Q: What does WC give for the (100) surface of PVO4 in I-4 (5.2 Å film)?
A: The calculated band gap is 0.7 eV.

Q: What does LDA give for Rh$_{2}$NiPtPb$_{8}$ in P422?
A: The calculated band gap is 0.0 eV.

Q: What does HSE06@PBE give for Y$_{2}$O$_{2}$Se in I4/mmm?
A: The calculated band gap is 3.1 eV.

Task: estimate the PBE+rVV10L result for LaRu$_{2}$P$_{2}$ in I4/mmm.
Answer: calculated band gap 0.0 eV
In the lab, LaRu2P2 (I4/mmm) shows a band gap of 0 eV (a metal, no gap).

Q: What does optB86b-vdW give for a (1 1 0)-oriented CaF2-type PtAl$_{2}$ surface (8.3 Å thick film)?
A: The calculated band gap is 0.0 eV.
Measurements on bulk PtAl2 (Fm-3m) find a band gap of 0 eV (a metal, no gap).

Q: What does LAK give for SnAlInGeO$_{6}$ in R3?
A: The calculated band gap is 2.0 eV.

Task: estimate the r2SCAN result for GaSb.
Answer: calculated band gap 0.4 eV
Measurements on it find a band gap of 0.81 eV (zincblende, 4 K).

Task: estimate the HSE06 result for CuTe$_{2}$I in P2$_{1}$/c.
Answer: calculated band gap 1.6 eV
Experimentally, CuTe2I (P21/c) has an optical gap of 1.2 eV (single crystal, 298 K, spectral reflectance).